Computed values

Compound & Symmetry & Case & Method & Remark & Calculated energy gap [eV] & observed \\
\hline
B2 RuAl & Pm$\bar{3}$m & uniaxial strain ε = +2.4% along [110] & BLYP & - & 0.00 & unstrained RuAl (Pm-3m): band gap 0 eV (metallic, no gap) \\
Ca$_{2}$TiSnO$_{6}$ & P4/mmm & - & GGA-PBEsol & - & 1.84 & - \\
SrHgPI & Pmm2 & on the lattice of SrHgPBr & GGA-PBE & - & 0.67 & - \\
Zn$_{3}$As$_{2}$ & P4$_{2}$/nmc & lattice fixed to that of Zn$_{3}$P$_{2}$ & HSEsol & doubtful: a control may not isolate what it is meant to, or may not be quite as described & 0.68 & unstrained Zn3As2 (α): band gap 0.93 eV (298 K) \\
ScGe$_{2}$SbTe$_{5}$ & P3m1 & biaxial ε$_{∥}$ = -2%, (0001) plane & GGA-PBEsol & - & 0.36 & - \\
Cs2Pt3S2Se2 & Fmm2 & +1% biaxial strain in the (001) plane & HSE06@PBE & - & 2.44 & - \\
TiSiO$_{4}$ & Pmma & - & HSE & - & 4.85 & - \\
Ag2ZnSnS4 & I-42m & +1.5% biaxial strain in the (110) plane, other dimensions held & HSE06@PBE & - & 1.16 & - \\
ordered Sc$_{0.5}$Ga$_{0.5}$N & R$\bar{3}$m & biaxial ε$_{∥}$ = -1%, (0001) plane & LDA & - & 1.33 & - \\
La$_{2}$ScAlO$_{6}$ & P4/mmm & - & WC & - & 2.75 & - \\
MgAgAs-type ScAuSn & - & uniaxial strain ε = -1.5% along [001] & HSE & - & 0.22 & - \\
BiI3 & P-31m & - & r²SCAN & - & 2.51 & BiI3 (R-3): band gap 1.7 eV \\
ordered LiTa$_{0.5}$Nb$_{0.5}$O$_{3}$ & R$\bar{3}$ & biaxial ε$_{∥}$ = -3%, (0001) plane & HSE06@PBE & - & 4.85 & - \\
HfNiGeSi & Pmn2$_{1}$ & - & GGA-PBEsol & - & 0.00 & - \\
Y2In2AlN5 & Imm2 & at 6 GPa & GGA-PBE & - & 1.54 & - \\
MgAl$_{4}$ & R$\bar{3}$m & - & GGA-PBE & - & 0.00 & - \\
ordered Mg$_{0.5}$Zn$_{0.5}$Se & P3m1 & - & HSE & - & 2.65 & - \\
NbW$_{3}$S$_{2}$Se$_{6}$ & P3m1 & biaxial ε$_{∥}$ = +3.6%, (0001) plane & GFN1-xTB (tight binding) & - & 0.00 & - \\
B2 IrAl & Pm$\bar{3}$m & - & TPSS & - & 0.00 & - \\
tetragonal BaTiO$_{3}$ & - & biaxial ε$_{∥}$ = -1.5%, (100) plane & GW (G0W0 from PBE) & - & 3.28 & unstrained BaTiO3 (P4mm): band gap 3.1 eV (powder, diffuse reflectance) \\
rhombohedral AlF$_{3}$ & - & - & HSE06@PBE & - & 9.89 & band gap 11.0 eV (approximate value) \\
ordered Hf$_{0.5}$Zr$_{0.5}$S$_{2}$ & P$\bar{3}$m1 & uniaxial strain ε = -1.5% along [1$\bar{1}$00] & HSE06@PBE & - & 1.59 & - \\
HgSnCO & R3m & - & GGA-PBEsol & - & 0.00 & - \\
TiGeN$_{2}$O & Cc & under +2.25% shear between [001] and [100] & GW (G0W0 from PBE) & - & 4.35 & - \\
Sr$_{2}$SbVO$_{6}$ & Pm & uniaxial strain ε = -1% along [100] & GGA-PBE & - & 0.00 & - \\
MoNbTe4 & P-6m2 & - & GGA-PBEsol & - & 0.00 & - \\
ordered InAl$_{0.5}$Ga$_{0.5}$O$_{3}$ & R3 & - & HSE06@PBE & - & 3.76 & - \\
ordered CuCl$_{0.75}$Br$_{0.25}$ & P3m1 & uniaxial strain ε = +1.2% along [1$\bar{1}$00] & GGA-PBEsol & - & 0.51 & - \\
ordered W$_{0.5}$Mo$_{0.5}$S$_{2}$ & P$\bar{6}$m2 & biaxial ε$_{∥}$ = +1.5%, (0001) plane & r²SCAN & - & 0.75 & unstrained W0.5Mo0.5S2 (alloy, P63/mmc): band gap 1.4 eV (photoluminescence at ambient conditions) \\
HfSnSO & P3m1 & - & GGA-PBE & - & 0.00 & - \\
IrNiCu4Ga4 & P4mm & -1.5% uniaxial strain along [001] & GGA-PBEsol & - & 0.00 & - \\
WTi$_{2}$V$_{2}$C$_{5}$ & R3m & biaxial ε$_{∥}$ = +2.4%, (0001) plane & GGA-PBE & - & 0.00 & - \\